At the DFT (PBEsol) level, AgYNa2Br6 (space group R3, #146) shows a direction-averaged optical dielectric constant of 3.327, a zero-frequency electronic refractive index (directional average) of 1.824 and a birefringence n_∥ − n_⊥ relative to the optic axis of -0.140.

At the r2SCAN+D3(BJ) level, Al2Mg2S2Se3 (space group P-3m1, #164) (remark: without LO-TO splitting) shows an ω_max(Γ) of 582 1/cm.

According to B1WC, SiSSe (space group Ima2) (-1% biaxial strain in the (010) plane) has a calculated band gap E_g of 3.52 eV.

At the MS-B86bl level, Cu4AgNb (space group F-43m, #216) shows an electronic DOS in a window of about ±0.2 eV centered on the Fermi energy of 0.446 states/eV per atom.

At the AM05 level, Al6Zn4AgMg (space group C2/m, #12) (remark: doubtful: it includes the strain energy of another functional's geometry) shows an energy of mixing ΔE_mix (reference states: MgZn2Al3 and AgZn2Al3, both in space group Cmmm) of 0.500 meV per atom.

At the r2SCAN meta-GGA level, WZr3Si2 (space group Fmm2, #42) shows a ρ(300 K) of 35.3 μΩ cm.

At the HISS level, Ag2KSbSe4 (space group I-42m, #121) (+0.5% biaxial strain parallel to (100)) shows a volume of 29.5 Å3/atom.

At the MACE-MPA-0 (machine-learned potential) level, MgNb2O6 (space group C2/m) (on the lattice of MgV2O6) (remark: without LO-TO splitting) shows an ω_max(Γ) of 910 1/cm. Measurements on MgNb2O6 (Pbcn) find a highest zone-centre phonon of 906.8 cm⁻¹ (powder, doped, Raman).

At the r2SCAN+SOC level, SiO2 (space group Pbca, #61) shows a volume of 8.0 Å3/atom. Measurements on SiO2 (P3121) find a volume of 12.56 Å³/atom (diffraction).

At the PET-OMat-S (machine-learned potential) level, Zn2STe (space group R3m, #160) shows a softest optical mode frequency at q = 0 (negative if unstable) of 34.91 1/cm.

According to rVV10, ZnAgCl3 (space group Cmc2_1, #36) has a volume of 24.4 Å3/atom.

At the HSE06 hybrid DFT level, AsOF (space group R-3m, #166) shows a D_calc of 4.641 g/cm3, a mean distance to the closest neighbouring atom of 1.965 Å, an a of 3.795 Å, a cell length c of 18.92 Å and a mean bond length between the As site and its 8 nearest neighbours of 2.339 Å.

According to DFT (PBEsol), Al2BP2As (space group I-4m2) has a single-crystal elastic constant C13 of 67.94 GPa, a single-crystal elastic constant C33 of 184.1 GPa, a single-crystal elastic constant C44 of 61.11 GPa, a Poisson's ratio (Voigt–Reuss–Hill average) of 0.266, a theoretical Vickers hardness (H_v, empirical model) of 8.147 GPa and a longitudinal sound speed in the polycrystalline material of 7.372 km s⁻¹.

At the r2SCAN meta-GGA level, MgBa2F6 (space group I4/mmm, #139) (+1.5% biaxial strain parallel to (001)) shows an a of 4.094 Å, a cell length c of 16.13 Å, a D_calc of 5.072 g/cm3, a mean distance to the closest neighbouring atom of 2.247 Å, a shortest Ba–X distance (X in the first shell) of 2.599 Å and a longest Ba–neighbour distance in the first coordination sphere of 3.179 Å.

At the DFT (PBEsol) level, Sc4Rh4Te3S (space group P-43m) shows a B_0 of 124 GPa.

According to WC, Si2CGe (space group I-42d) (-1.5% biaxial strain in the (001) plane) has a calculated smallest direct gap of 0.570 eV.

At the vdW-DF2 level, Hf3TiRh2 (space group P4/mmm) shows a volume of 19.2 Å3/atom.

According to rev-vdW-DF2, YTeI (space group Pmmn) has an enthalpy of formation of -1.69 eV atom⁻¹.

At the r2SCAN meta-GGA level, In2BP3 (space group I-4m2) shows an a of 3.769 Å, a cell length c of 17.23 Å, a D_calc of 4.524 g/cm3, a mean distance to the closest neighbouring atom of 2.317 Å, a shortest B–X distance (X in the first shell) of 2.151 Å and a longest B–neighbour distance in the first coordination sphere of 2.151 Å.

At the DFT (PBEsol) level, GaRuLa2Sb (space group P4/mmm, #123) shows a single-crystal elastic constant C33 of 190.1 GPa, a single-crystal elastic constant C44 of 21.34 GPa, a Poisson's ratio (Voigt–Reuss–Hill average) of 0.302, a longitudinal sound speed in the polycrystalline material of 3.970 km s⁻¹, a transverse wave speed c_T in a polycrystalline solid of 2.114 km s⁻¹ and a Debye temperature (elastic) of 234.0 K.

At the DFT (PBEsol) level, Cu2Ca2PAs (space group P-6m2, #187) (-0.8% strain applied along the [1-100] axis) shows an electronic DOS in a window of about ±0.2 eV centered on the Fermi energy of 0.174 states/eV per atom, an elastic strain energy of 0.652 meV per atom and an axial stress under uniaxial loading (tensile positive) of -1.358 GPa.

At the r2SCAN meta-GGA level, Ag2CuMg4 (space group R-3m, #166) shows a ρ_ph(300 K) in the ab plane of 5.753 μΩ cm, a 300 K lattice-scattering resistivity along c of 9.731 μΩ cm, an electron-phonon coupling parameter of 0.244 and an electronic mean free path ℓ at room temperature of 20.93 nm.

At the HSE06 hybrid DFT level, Cu2YMg2 (space group I4/mmm, #139) (constrained to the Mg2YPd2 lattice) shows an electronic DOS in a window of about ±0.2 eV centered on the Fermi energy of 0.461 states/eV per atom.

According to DFT (PBEsol), SrLiSb (space group P4/nmm, #129) (remark: doubtful) has a static dielectric constant of 20.2.